{"compound": "orthorhombic RbNbO3", "space_group": "Amm2", "system": "on the lattice of KNbO3", "method": "GW (G0W0 from PBE)", "theoretical minimum direct band gap [eV]": 3.817}
{"compound": "cubic SrTiO3", "system": "on the lattice of CaTiO3", "method": "GW (G0W0 from PBEsol)", "theoretical minimum direct band gap [eV]": 3.849, "experiment": "unstrained SrTiO3 (perovskite, Pm-3m): smallest direct gap = 3.75 eV (ellipsometry)"}
{"compound": "orthorhombic CaTiO3", "space_group": "Pnma", "system": "-1% biaxial strain in the (001) plane", "method": "PBEsol", "theoretical minimum direct band gap [eV]": 2.394, "experiment": "unstrained CaTiO3 (orthorhombic perovskite, Pnma): smallest direct gap = 3.5 eV (Gamma-Gamma, approximate)"}
{"compound": "tetragonal CdAlGaS4", "space_group": "I-4", "system": "-1% biaxial strain in the (110) plane", "method": "HSEsol", "theoretical minimum direct band gap [eV]": 3.450}
{"compound": "trigonal MoSeS", "space_group": "P-3m1", "system": "-0.8% biaxial strain in the (0001) plane", "method": "rev-vdW-DF2", "theoretical minimum direct band gap [eV]": 0.891}
{"compound": "HfZrSe4", "system": "ultrathin sheet, +1% uniaxial strain along a shortest lattice vector", "method": "HSE06", "theoretical minimum direct band gap [eV]": 1.065}
{"compound": "rhombohedral SnZnSe2", "space_group": "R-3m", "method": "B3LYP", "remark": "doubtful: the step to a band edge, which was taken from another method's bands, may not hold here", "theoretical minimum direct band gap [eV]": 1.168}
{"compound": "monoclinic PtPdSe4", "space_group": "P2_1/c", "method": "r2SCAN+rVV10", "remark": "doubtful: the gap is so narrow that the bands may be crossed or inverted", "theoretical minimum direct band gap [eV]": 0.579}
{"compound": "hexagonal Cs3AgO", "space_group": "P6_3/mmc", "method": "LDA", "theoretical minimum direct band gap [eV]": 1.500}
{"compound": "monoclinic HfZrO4", "space_group": "Pc", "system": "-1.5% biaxial strain in the (001) plane", "method": "rVV10", "theoretical minimum direct band gap [eV]": 4.110}
{"compound": "wurtzite AlP", "space_group": "P6_3mc", "system": "+2% biaxial strain in the (0001) plane", "method": "PBEsol", "theoretical minimum direct band gap [eV]": 1.876, "experiment": "unstrained AlP (F-43m): smallest direct gap = 3.62 eV"}
{"compound": "hexagonal ScIn2GaO6", "space_group": "P-6m2", "method": "GW (G0W0 from PBE)", "theoretical minimum direct band gap [eV]": 3.020}
{"compound": "tetragonal Sr2InTaO6", "space_group": "I4/m", "method": "r2SCAN", "theoretical minimum direct band gap [eV]": 4.790, "experiment": "Sr2InTaO6 (P21/c): band gap = 3.84 eV (powder, diffuse reflectance)"}
{"compound": "monoclinic Al8PAs7", "space_group": "Pm", "method": "HSE06", "theoretical minimum direct band gap [eV]": 2.150}
{"compound": "rock-salt LiF", "system": "at 20 GPa", "method": "GLLB-SC", "theoretical minimum direct band gap [eV]": 16.97, "experiment": "LiF (Fm-3m) at ambient pressure: band gap = 13.7 eV (single crystal, direct)"}
{"compound": "monoclinic Al4PAsSb2", "space_group": "Cm", "system": "-1% biaxial strain in the (100) plane", "method": "PBEsol", "theoretical minimum direct band gap [eV]": 0.423}